GaAlB3N5 in R3m, No. 160, +0.75% biaxial strain in the (0001) plane by HSEsol => calculated min. direct gap 4.999 eV, strain energy 1.816 meV per atom, half-trace of the in-plane stress tensor (compression negative) 4.964 GPa
Ca3Al2O6 in I4/mmm, No. 139, at 6 GPa by LDA => calculated min. direct gap 2.524 eV
Ag2CdGeTe4 in I-42m, No. 121 by r2SCAN0 => calculated min. direct gap 1.318 eV
Mg2NaAlTe4 in I-42m, No. 121, on the lattice of Mg2AgAlTe4 by PBEsol+D3(BJ) => calculated min. direct gap 2.617 eV
Cs2Na3LiBiAs in Pm by r²SCAN => calculated min. direct gap 0.514 eV
ZrO2 in P42/nmc, No. 137 by DD-r2SCANH => calculated min. direct gap 6.306 eV; vs lab value: ZrO2 (tetragonal, P42/nmc): smallest direct gap = 5.87 eV (film, nanostructure, 5 nm layers in Al2O3 nanolaminate, Al2O3 absorption subtracted, optical transmission and reflection)
Sr4AsBiO in I4mm, on the lattice of Sr4PBiO by GGA-PBEsol => calculated min. direct gap 1.011 eV
Ca2SnS3 in P-3m1, No. 164 by LDA => calculated min. direct gap 1.491 eV
Li2HgSnSeTe3 in Cm by LDA => calculated min. direct gap 0.436 eV
SnPb3SSe3 in R3m, No. 160 by HSE06 => calculated min. direct gap 0.355 eV
wurtzite ZnS, +4.5% shear strain between [0001] and [11-20] by HSE06 => calculated min. direct gap 3.381 eV; vs lab value: unstrained ZnS (2H, P63mc): band gap = 3.91 eV (2 K, gap at Gamma)
ordered MgSe0.75Te0.25 in R3m, No. 160 by HSE06 => calculated min. direct gap 2.426 eV
K2H2Se in C2/c, No. 15, on the lattice of K2H2Te by HSE06 => calculated min. direct gap 3.752 eV
SiP in P-3m1, No. 164, -0.5% biaxial strain in the (0001) plane by r2SCAN50 => calculated min. direct gap 4.989 eV; vs lab value: unstrained SiP (Cmc21): band gap = 1.71 eV
Ba2CaCdC4O12 in Pm, No. 6 by r2SCAN+D4 => calculated min. direct gap 4.379 eV
MgZn2N2 in P-3m1, No. 164, +2% biaxial strain in the (0001) plane by HSE06 => calculated min. direct gap 1.446 eV
MgZnGeO4 in Imma, No. 74, on the lattice of MgZnSnO4 by r2SCAN+rVV10 => calculated min. direct gap 2.408 eV
In2GaAl2As5 in I-4m2, No. 119, on the lattice of In2GaAl2P5 by HSE06 => calculated min. direct gap 1.820 eV
Rb2SiH6 in Fm-3m, on the lattice of Cs2SiH6 by B3LYP => calculated min. direct gap 3.800 eV
stannite Cu2ZnSnS4, +0.75% uniaxial strain along [100] by HSE06 => calculated min. direct gap 1.242 eV, strain energy 0.165 meV per atom, uniaxial stress (+ tensile, − compressive) 0.381 GPa
BeZn4S3Te2 in R3m, No. 160, +2% biaxial strain in the (10-10) plane by GGA-PBEsol => calculated min. direct gap 0.186 eV
GeSn2S2Se4 in P3m1, No. 156, on the lattice of NbSn2S2Se4 by rSCAN => calculated min. direct gap 0.671 eV
ScGaAl2N4 in R3m, No. 160, +1.5% biaxial strain in the (0001) plane by SOGGA => calculated min. direct gap 2.585 eV
Al4PAs2Sb in R3m, +2% uniaxial strain along [0001] by HSE06 => calculated min. direct gap 1.297 eV